Calculated properties

Calculations on the (11-20) surface plane of hexagonal scandium rhodium boride (ScRh3B2) [P6/mmm, No. 191] with r2SCAN meta-GGA yield a specific surface energy of 2.01 J/m².
With r2SCAN+rVV10, we obtain for tetragonal boron thiophosphate [I-4, No. 82] a shear modulus of 33 GPa and an E-modulus of 79 GPa.
With r2SCAN meta-GGA, we obtain for H_i in cubic lithium aluminate [Fd-3m, No. 227] a H binding energy (one added atom) of -3.77 eV, a volume change on inserting one H atom of 5.5 Å³ and a change in total magnetic moment of the cell on adding one H atom of 1 Bohr magnetons.
Calculations on NdMnPO [P4/nmm] with HSE06 hybrid DFT (remark: 4f levels left out) yield a calculated electronic band gap of 1.71 eV.
With VASP (PBEsol with hybrid band edges), we obtain for ZnSe with a ZnTe content of 50% and lithium doping of 10^16 cm⁻³, for a growth temperature of 600 °C and an anion share of 0.5 a log₁₀ of the free-hole density nh in cm⁻³ of 15.15, a log₁₀(compensating charge density/cm⁻³) of 15.63, a log10 of the solid solubility limit in atoms/cm³ of 19.89 and a chemical potential excess over saturation of -0.614 eV.
Calculations on As-doped Cu (dilute limit, 500 °C) with our DFT code (LDA) yield a solute–vacancy binding energy of 0.463 eV, a migration barrier for solute–vacancy exchange of 0.533 eV, a relaxation volume V_rel of the solute atom of 4.77 Å³ and a log₁₀ solute diffusivity (cm²/s) of -13.63.
Calculations on SrNiSi2 [Cmcm] with r2SCAN meta-GGA yield a crystal density of 4.61 g/cm3, a decomposition energy ΔEd (compound minus competing phases) of 4 meV atom⁻¹, a cohesive energy (E_coh) of 4.47 eV per atom and a total density of states (TDOS) at EF of 0.45 per eV per atom.
Calculations on rhombohedral ZnThPN [R-3m, No. 166] with r2SCAN+rVV10 yield a crystal density of 7.88 g/cm3, a decomposition energy ΔEd (compound minus competing phases) of -125 meV atom⁻¹ and a cohesive energy (E_coh) of 5.47 eV per atom.
Calculations on cubic lead(331) surface [Fm-3m, No. 225] with DFT (PBE) yield a specific surface energy of 0.31 J/m². Experiment gives Pb (fcc, Fm-3m) a mean surface energy of 0.61 J/m² (best value, extrapolated to 0 K).
With r2SCAN meta-GGA, we obtain for orthorhombic Nd-Ni-Sn compound NdNiSn2 [Cmcm, No. 63] a formation energy per atom of -0.64 eV per atom.
Calculations on NaBaH3 [R-3c] with DFT (PBE) yield a mean atomic volume of 16.1 Å³ per atom.
With r2SCAN meta-GGA, we obtain for trigonal ZnScPS [P3m1, No. 156] a calculated electronic band gap of 0.83 eV.
With HSE06 defect energies in mass action, we obtain for 4H-SiC, doped with 10^20.15 cm⁻³ Al, grown at 2100 °C with anion share 1 a log₁₀ of the free-hole density nh in cm⁻³ of 19.13, a log10 of the solid solubility limit in atoms/cm³ of 20.20 and a chemical potential excess over saturation of -0.0406 eV.
With our DFT code (PBEsol), we obtain for Si: silicon with 3 Si removed, in charge state −1, structure 0b1771 an energy referenced to the starting point of -0.26 eV.
With r2SCAN meta-GGA, we obtain for GdNiGe3 [Cmmm] a crystal density of 7.97 g/cm3, a decomposition energy ΔEd (compound minus competing phases) of -6 meV atom⁻¹, a cohesive energy (E_coh) of 4.66 eV per atom and a total density of states (TDOS) at EF of 0.24 per eV per atom.
Calculations on alpha-cesium tetraiodocadmate [P21/m, No. 11] with r2SCAN+rVV10 yield a mean atomic volume of 47.4 Å³ per atom. In experiments on it, the volume is 48.66 Å³/atom (295 K, diffraction).
With r2SCAN with spin-orbit coupling, ΔSCF scaled to measurement, we obtain for KBaScSi2O7 [P21/m] a Pb²⁺ ¹S₀ → ³P₁ (A band) absorption energy of 5.12 eV.
Calculations on hexagonal titanium arsenide (Ti4As5) [P-6m2, No. 187] with r2SCAN meta-GGA yield a net magnetization of 0.00 μB per atom.
With HSE06 hybrid DFT, we obtain for delafossite CuGaO2 [R-3m] a calculated lowest direct bandgap of 3.88 eV. Experimentally, CuGaO2 (Pna21) has an optical gap of 1.47 eV (at an unstated temperature, by diffuse reflectance, on a powder).
With our DFT code (PBEsol), we obtain for HfO2: polar orthorhombic HfO2 with 1 N, 1 Zr and 3 H added, and 1 Hf and 1 O removed, in charge state +2, structure f77e54 an energy referenced to the starting point of 0.03 eV.
Calculations on Bi2MgTiO6 [R3] with HSE06 with spin-orbit coupling yield a calculated electronic band gap of 3.66 eV.
With our DFT code (LDA), we obtain for Sb in Cu at 750 °C and −1.5 GPa (remark: positive pressure is hydrostatic tension) a migration barrier for solute–vacancy exchange of 0.494 eV, a relaxation volume V_rel of the solute atom of 11.0 Å³, an attempt rate of 3.57 THz and a log₁₀ solute diffusivity (cm²/s) of -10.55.
Calculations on the TaC/2.5 nm HfO2/0.5 nm SiO2 gate stack with 3 N in the O layer and 4 Ir in the contact atomic layer with VASP (PBE) yield a threshold voltage Vth of 0.496 V, a common logarithm of the gate leakage current per unit area of -7.04 A/cm² and a Φm,eff of 4.70 eV.
With r2SCAN meta-GGA, we obtain for ThPt6B2 [C2/m] a formation energy per atom of -0.73 eV per atom.
With r2SCAN+rVV10, we obtain for NaErMgCl6 [C2] a mean atomic volume of 25.9 Å³ per atom.
Calculations on tetragonal europium scandium antimonide (EuScSb) [I4/mmm, No. 139] with r2SCAN+rVV10 yield a particle elongation (Gibbs–Wulff construction) of 1, a particle flatness (Wulff model) of 1.41, an average surface energy of the equilibrium crystal shape of 0.83 J/m² and an energy of formation of a 5 nm nanocrystal of -0.844 eV per atom.
Calculations on −0.2% strained Ru(0001) with a surface layer of Pt and a subsurface layer of Cu (T = 190 °C) with VASP (RPBE) yield a minimum exchange energy with the second layer of -0.07 eV, an atop M–CO stretch frequency of 438 cm-1 and a wavenumber of the C–O stretching vibration of CO adsorbed atop of 2073 cm-1.
With DFT (PBEsol), we obtain for a 1.1-µm-thick InP layer doped at 1 × 10¹⁵ cm⁻³ a mixing energy relative to the binary end members of 0.0 meV atom⁻¹.
With r2SCAN meta-GGA, we obtain for orthorhombic sodium magnesium chloride (Na2MgCl4) [Pbam, No. 55] a crystal density of 2.27 g/cm3, a decomposition energy ΔEd (compound minus competing phases) of 8 meV atom⁻¹ and a cohesive energy (E_coh) of 3.42 eV per atom.
Calculations on hexagonal magnesium stannide(11-21) surface [P-62m, No. 189] with r2SCAN meta-GGA yield a specific surface energy of 0.61 J/m².
Calculations on interstitial H in YPd [Cmcm] with r2SCAN meta-GGA yield a H binding energy (one added atom) of 0.39 eV, a volume change on inserting one H atom of 0.2 Å³ and a change in total magnetic moment of the cell on adding one H atom of 0.00 Bohr magnetons.
With r2SCAN meta-GGA, we obtain for rhombohedral Ni-Cu-Al compound NiCu3Al7 [R3m, No. 160] a formation energy per atom of -0.32 eV per atom.